DFT results

DyTi2InGa3 (Fmm2) by DFT (PBEsol) → atomic volume 18.2 Å³ per atom
4H-Ge(10-11) slab, 10.9 Å film with H-terminated surfaces by hybrid DFT (HSE06) → IP 4.78 eV
Mg4La2PtCu (Amm2) by DFT (PBEsol) (remark: without LO-TO splitting) → maximum zone-center phonon frequency (no LO-TO splitting) 254 cm^-1
La5SnTe4 (I4/m, tetragonal) by DFT (PBEsol) → computed VBM–CBM gap 0.00 eV
Ca2LaNbO6 (R3, rhombohedral), point defect Hf_Nb, on 1 of 4 sublattice sites by rMS-RPBEl → net spin magnetic moment per cell 0.999 Bohr magnetons, largest local spin magnetic moment μ_spin 0.152 Bohr magnetons
VIn2Ga2 (Fmmm, orthorhombic) by PBEsol+DMFT → computed VBM–CBM gap 0.00 eV
Zn2GaNO2(100) slab (Cmc21, orthorhombic), 4.8 Å slab by hybrid DFT (HSE06) → computed direct band gap 3.008 eV
Si2C(100) slab (I-4m2, tetragonal), 4.9 Å slab by DFT (PBEsol) → WF 5.07 eV
Ti4GaGeN2 (P-6m2), Sn substituting for Ga, 1 in 4 by DFT (r2SCAN) → electronic DOS in a window of about ±0.4 eV centered on the Fermi energy 0.489 states/eV per atom
Pt6Ga8Ge(0001) slab (R-3, rhombohedral), 10.5 Å slab by DFT (PBEsol) → WF 4.27 eV
TaPt2 (I4/mmm, tetragonal) by DFT (r2SCAN) → atomic volume 16.2 Å³ per atom [measured: TaPt2 (Cmcm): volume = 15.90 Å³/atom (diffraction)]
Ga4AlAs3Sb2 (R3m, rhombohedral) by DFT (PBEsol) → C44 31.15 GPa, Poisson's ratio (Voigt–Reuss–Hill average) 0.263, empirical Vickers hardness estimate 5.101 GPa, speed of sound (longitudinal, polycrystalline) 4.537 km s⁻¹, polycrystalline transverse sound velocity 2.571 km s⁻¹, elastic-constant Debye temperature TD 290.5 K
Ra2CaSeO6 (Fm-3m, cubic) by DFT (r2SCAN) → unit-cell edge length a 8.339 Å
Mn2Pt2Ni7 (C2/m, monoclinic) by PBEsol+DMFT → highest long-lived on-site d-electron moment in the paramagnetic (PM) phase 3.582 Bohr magnetons, instantaneous d-shell moment (maximum over sites) 3.735 Bohr magnetons
IrIn3(110) slab (Pnma, orthorhombic), 5.5 Å slab by DFT (r2SCAN) → mean nearest-neighbour (NN) spacing 2.685 Å, film thickness t from the outermost nuclear positions 4.126 Å, minimum interatomic distance 2.630 Å
Zr2N2O (C2/m, monoclinic), neutral point defect Va_Zr (6-fold site), 30 atoms per supercell, pure elements as reference by DFT (PBEsol) (remark: doubtful) → ΔEf 12.01 eV
Ca3YIn12 (P4/mmm, tetragonal) by DFT (PBEsol) (remark: doubtful) → electronic DOS in a window of about ±0.4 eV centered on the Fermi energy 0.468 states/eV per atom
La5Zn2Sn (I4/mcm, tetragonal), neutral point defect La_i, 32-atom supercell by DFT (r2SCAN) (remark: doubtful: the result may have an error that comes from the set-up or the analysis) → largest host-atom relaxation distance 2.221 Å
Mo3RuN4 (P-6m2, hexagonal), point defect Nb_Mo (site 1 of 4), with 5.56% niobium by HISS (remark: doubtful: the cells may differ in a second way, such as a distortion that only some of them made, so their differences needn't come from the stated change) → electronic DOS in a window of about ±0.4 eV centered on the Fermi energy 0.298 states/eV per atom
Ba2Au4Zn3Ga (P-4m2, tetragonal), neutral point defect Au_Zn (5-fold site), 30-atom supercell by HSEsol → electronic DOS in a window of about ±0.4 eV centered on the Fermi energy 0.378 states/eV per atom
PbTl2OsO6 (R-3, rhombohedral), point defect Zr_Tl, on 1 of 6 sublattice sites by PBEsol+SOC (remark: doubtful: the moment doesn't fit the electron count, so bands are partly filled on this k-mesh) → net spin magnetic moment per cell 0.633 Bohr magnetons, largest local spin magnetic moment μ_spin 0.257 Bohr magnetons, maximum magnitude of the site-projected orbital moment 0.058 Bohr magnetons
hexagonal Ga2S3 (P61), Se substituting for Ga (site 1 of 2), 1 in 12 by r2SCAN+rVV10 → computed widest band gap in the vicinity of the Fermi level 1.003 eV, computed energy separation between the highest filled and lowest empty states 0.252 eV [measured: undoped Ga2S3 (Cc): band gap = 3.2 eV]
Cd2OSe (I-42d, tetragonal), point defect Ag_Cd, on 1 of 16 sublattice sites by sX-LDA → computed widest band gap in the vicinity of the Fermi level 0.518 eV, computed energy separation between the highest filled and lowest empty states 0.518 eV, net spin magnetic moment per cell 1 Bohr magnetons, largest local spin magnetic moment μ_spin 0.265 Bohr magnetons
Mg2MnI6 (P-31m, trigonal) by rVV10 → computed VBM–CBM gap 1.48 eV
IrCu, (110) thin film, ~8 Å thick ({110} of the parent tetragonal lattice), outermost Cu replaced by Ni by DFT (PBEsol) → net magnetization 0.09 μB/atom
Mg5VO6 (C2/m, monoclinic), point defect N_O (site 2 of 2), on 1 of 18 sublattice sites by hybrid DFT (HSE06) → substitution energy E_sub 3.59 eV
Li2PdBr6 (P-31m, trigonal) by HSEsol → computed direct band gap 2.278 eV
double perovskite K2LiAlH6, point defect Co_Li, on 1 of 4 sublattice sites by optB88-vdW → computed energy separation between the highest filled and lowest empty states 0.747 eV
GdAgSi(10-10) slab (P-62m, hexagonal), 18.1 Å slab by MACE-MPA-0 (machine-learned potential) → surface formation energy 1.41 J/m^2
MoPt2Cu(110) slab (P4/mmm, tetragonal), 5.8 Å slab by hybrid DFT (HSE06) → WF 4.90 eV
In3PAs2 (P-3m1), (10-10) surface, 13.7 Å film by optB86b-vdW → WF 4.66 eV
Zr4TiC5 (C2/m, monoclinic), point defect Sc_Zr (site 1 of 2), on 1 of 12 sublattice sites by PET-OMat-S (machine-learned potential) → substitution energy E_sub 1.01 eV